LiZnB2 (P-6m2)
functional: DFT (r2SCAN)
density of states within about 0.2 eV of the Fermi level: 0.139 states/eV per atom

Cs2BaPbBr6 (P4/mmm)
functional: HSE06@PBE
calculated band gap: 3.1 eV

ordered W0.75Mo0.25 (R-3m), +2.4% isotropic strain within the (11-20) plane
functional: DFT (r2SCAN)
lattice constant c: 2.816 Å
density: 16.43 g/cm³
mean distance to the nearest neighbour: 2.729 Å
shortest distance from Mo to its first shell of neighbours: 2.729 Å
longest distance from Mo to its first shell of neighbours: 2.816 Å
strain normal to the (11-20) plane: -1.954 %

ScNbGe2 (Pmn21), +1.5% (100) biaxial strain, out-of-plane dimension fixed
functional: DFT (PBE)
density of states within about 0.2 eV of the Fermi level: 0.294 states/eV per atom
energy relative to the unstrained cell: 6.285 meV/atom
mean in-plane stress, positive in tension: 3.831 GPa

Y2GeSnO7 (Cm), -1.5% isotropic strain within the (010) plane
functional: PET-OMat-S (machine-learned potential)
volume: 15 Å³/atom

HfZrCN (P3m1)
functional: DFT (r2SCAN)
density of states within about 0.2 eV of the Fermi level: 0.288 states/eV per atom
mean Fermi velocity: 5.521 10⁵ m/s

In3GaTeSe3 (P3m1), +2.25% shear strain between [11-20] and [1-100]
functional: PBE+D3
energy relative to the unstrained cell: 1.006 meV/atom
shear stress: 0.475 GPa

bismuth monophosphide (R3m)
functional: MACE-MPA-0 (machine-learned potential)
formation energy: 0.1 eV/atom

Sr2HgCrS4 (P4/mmm), applied [001]–[100] shear of +4.5%
functional: DFT (PBE)
largest spin moment on one atom: 3.664 μB

ordered Zr0.5Ti0.5H2 (C2/m), -3% (001) biaxial strain, out-of-plane dimension fixed
functional: DFT (PBE)
density of states at the Fermi level: 0.288 states/eV per atom
energy relative to the unstrained cell: 14.85 meV/atom
mean in-plane stress, positive in tension: -9.763 GPa

Ca3Au8 (Im-3m), under 3 GPa pressure
functional: MACE-MPA-0 (machine-learned potential)
volume: 22 Å³/atom

Au3Sb (Pmm2)
functional: DFT (r2SCAN)
density of states within about 0.2 eV of the Fermi level: 0.298 states/eV per atom
mean Fermi velocity: 8.851 10⁵ m/s

ordered ZnSe0.5Te0.5 (Pm)
functional: HSE06@PBE
calculated band gap: 1.9 eV
experiment: ZnSe0.5Te0.5 (alloy, F-43m): band gap 2.3 eV

titanium orthosilicate (P2/c), under 8 GPa pressure
functional: DFT (PBEsol)
volume: 10 Å³/atom

full-Heusler MnRu2Si
functional: DFT (PBEsol)
remark: not the ground state
volume: 12 Å³/atom

tantalum(III) nitride (I41md), +2% isotropic strain within the (001) plane
functional: PBE0@PBE
calculated smallest direct gap: 1.789 eV

InScN2 (P3m1)
functional: DFT (r2SCAN)
volume: 15 Å³/atom

Ta3WC4 (C2/m), C2/m order with 46% unlike pairs
functional: RPBE
density of states within about 0.4 eV of the Fermi level: 0.273 states/eV per atom

W2Re2S4TeSe3 (Pm), at 2 GPa
functional: DFT (LDA)
density of states within about 0.4 eV of the Fermi level: 0.387 states/eV per atom

MgSnTa2O8 (Amm2)
functional: mBJ
mean electron effective mass: 1.29 m_e

RhHgPb4 (I422), +0.75% uniaxial deformation along [100]
functional: PET-OMAD-S (machine-learned potential)
volume: 25 Å³/atom

magnesium titanium trioxide (P4mm), under 5 GPa pressure
functional: DFT (LDA)
volume: 11 Å³/atom
experiment: MgTiO3 (R-3) at ambient pressure: volume 10.25 Å³/atom (diffraction)

GeSiO4 (I-4), -1.2% biaxial strain in the (110) plane
functional: PBE0@PBE
calculated smallest direct gap: 7.691 eV

Ta2VCN2 (P3m1)
functional: DFT (PBE)
density of states within about 0.2 eV of the Fermi level: 0.486 states/eV per atom

D022 TaGa3, -1% isotropic strain within the (001) plane
functional: PET-OMAD-S (machine-learned potential)
energy relative to the unstrained cell: 3.147 meV/atom
mean in-plane stress, positive in tension: -3.264 GPa

YbReMnSb2 (P3m1), -1.5% uniaxial deformation along [0001]
functional: DFT (PBE)
volume: 23 Å³/atom

CdZn5S6 (P3m1), +3% biaxial strain in the (0001) plane, other dimensions held
functional: DFT (PBE)
hole mass (harmonic mean over directions): 0.510 m_e
energy relative to the unstrained cell: 16.14 meV/atom
mean in-plane stress, positive in tension: 4.037 GPa

Hf2ZrTiO8 (Cm), -3% isotropic strain within the (010) plane
functional: GLLB-SC
remark: doubtful
hole mass (harmonic mean over directions): 3.129 m_e

carborundum (Imm2)
functional: SevenNet-0 (machine-learned potential)
volume: 11 Å³/atom
experiment: SiC (R3m): volume 10.33 Å³/atom (diffraction)

ordered WS0.25Se1.75 (P3m1), -1% isotropic strain within the (0001) plane
functional: PBE+D3(BJ)
energy relative to the unstrained cell: 3.434 meV/atom
mean in-plane stress, positive in tension: -2.611 GPa

In3GaAlN5 (Cm)
functional: DFT (PBE)
mean electron effective mass: 0.06 m_e

Mg3CdZn2S6 (P3m1)
functional: MACE-MPA-0+D3(BJ) (machine-learned potential)
volume: 22 Å³/atom